HfCu2In (Fm-3m): theory against experiment

Lattice constant a. In the lab it is 6.351 Å (single crystal, single-crystal X-ray diffraction). Calculations give 6.311 Å with DFT (PBEsol) and 6.349 Å with DFT (r2SCAN).